DFT results

B2 ScAu by DFT (PBEsol) -> a-axis lattice constant 3.356 Å; vs experimental value: a = 3.37 Å (CsCl type, 298 K)
YSi2 in P6/mmm by r2SCANh -> heat of formation -0.5 eV/atom
rock-salt manganese monoxide in Fm-3m by PBE0 (remark: in its own antiferromagnetic order) -> net spin moment 0.0 Bohr magnetons per atom
Laves phase RbBi2 by HSE06+D3 -> Debye temperature θ_D 127 K; vs experimental value: Debye temperature = 127 K (single crystal, calorimetric, low-temperature specific heat)